DFT results

Sr2RuGaO6 (space group Fm-3m) | GGA-PBEsol (remark: not the ground state) | magnetic moment per atom: 0.29 μ_B/atom
CsRbK2CuAs2 (space group R3m, no. 160) | GGA-PBEsol | magnetic moment per atom: 0.13 μ_B/atom
Fe2Pd (space group Cmmm, no. 65) | LDA (VWN) | magnetic moment per atom: 1.89 μ_B/atom
RuNO2F6 (space group Cmmm, no. 65), external pressure of 4.5 GPa | r²SCANh | magnetic moment per atom: 0.30 μ_B/atom
Cu2NiSiS3Te (space group Cm, no. 8) | TASK | magnetic moment per atom: 0.25 μ_B/atom
VCrPt4 (space group Pmmm, no. 47), uniaxially strained by -3% along [010] | r2SCAN meta-GGA (remark: doubtful) | magnetic moment per atom: 0.24 μ_B/atom
MgMn3SeSTe2 (space group Pm) | r2SCAN meta-GGA (remark: not the ground state) | magnetic moment per atom: 1.88 μ_B/atom
ScRuCo2C (space group P4/mmm, no. 123), biaxial ε∥ = +1%, (001) plane | PBEsol+SOC | magnetic moment per atom: 0.19 μ_B/atom
TiCr2CN2 (space group P3m1) | r²SCAN+rVV10 | magnetic moment per atom: 0.11 μ_B/atom
CaFeS2O8 (space group C2/m) | LAK | magnetic moment per atom: 0.33 μ_B/atom
Zr2VSi2Ge (space group Cmmm, no. 65) | DFT-LDA | magnetic moment per atom: 0.06 μ_B/atom
VMn2 (space group C2/m), on the lattice of VMo2 | DFT-LDA (remark: doubtful) | magnetic moment per atom: 1.05 μ_B/atom
Fr2Mn2BrCl5 (space group Amm2) | HSE06 hybrid DFT (remark: not the ground state) | magnetic moment per atom: 1.00 μ_B/atom
ZrCr2Mn (space group F-43m), on the lattice of TiCr2Mn | PBEsol+SOC | magnetic moment per atom: 0.00 μ_B/atom
Co7Au (space group Fm-3m) | GGA-PBEsol | magnetic moment per atom: 1.43 μ_B/atom
FeNi3 (space group P4/mmm, no. 123) | r2SCAN meta-GGA (remark: not the ground state) | magnetic moment per atom: 0.16 μ_B/atom; vs expt.: Fe0.25Ni0.75 (Pm-3m): saturation moment per atom = 1.22 μB (single crystal, 300 K, atomically ordered, volume magnetization)
Zn3CoN (space group P4/mmm, no. 123) | r2SCAN meta-GGA | magnetic moment per atom: 0.17 μ_B/atom
Ni5Si (space group Cmmm, no. 65) | DFT-LDA | magnetic moment per atom: 0.00 μ_B/atom
InNiF6 (space group R-3), +3% uniaxial strain along [0001], other dimensions held | N12 | magnetic moment per atom: 0.12 μ_B/atom
Heusler HfCo2Ga, uniaxially strained by -2% along [111] | AM05 | magnetic moment per atom: 0.23 μ_B/atom; vs expt.: unstrained HfCo2Ga (Fm-3m): saturation moment per atom = 0.15 μB
CuNiO2 (space group C2/m, no. 12) | HSE06 hybrid DFT (remark: doubtful: it relaxed to a cell whose proportions differ from the given one's by over 8%) | magnetic moment per atom: 0.25 μ_B/atom
Sr2Mn3As2O2 (space group I-4m2, no. 119) | HISS | magnetic moment per atom: 0.56 μ_B/atom
SrMn2H6 (space group P6/mmm, no. 191) | HSE06 hybrid DFT | magnetic moment per atom: 0.86 μ_B/atom
Ni3N (nickel nitride) (space group P-6m2, no. 187) | v2-sregTM | magnetic moment per atom: 0.16 μ_B/atom
Er3InO (space group Pm-3m, no. 221), with the lattice vectors of Sc3InO | r²SCAN+SOC | magnetic moment per atom: 1.59 μ_B/atom
InCrO2 (space group R-3m, no. 166) | r2SCAN meta-GGA | magnetic moment per atom: 0.75 μ_B/atom
Co2AuSn2 (space group P3m1, no. 156), external pressure of 3 GPa | r²SCAN+SOC | magnetic moment per atom: 0.42 μ_B/atom
Ni2AuAg3 (space group P4/mmm, no. 123) | OFR2 | magnetic moment per atom: 0.08 μ_B/atom
Cs2NiF5 (space group P4/mmm, no. 123) | rMS-RPBEl | magnetic moment per atom: 0.00 μ_B/atom
VFe2 (space group I4/mmm, no. 139) | GGA-PBEsol (remark: doubtful) | magnetic moment per atom: 1.06 μ_B/atom
Nd3PbN (space group Pm-3m, no. 221) | HSE06 hybrid DFT (remark: doubtful: the cells may be in different spin or electronic states, so their differences needn't come from the stated change) | magnetic moment per atom: 2.21 μ_B/atom
BaEu4Cd (space group P4/mmm, no. 123) | HISS (remark: doubtful: it relaxed to a cell whose proportions differ from the given one's by over 8%) | magnetic moment per atom: 5.10 μ_B/atom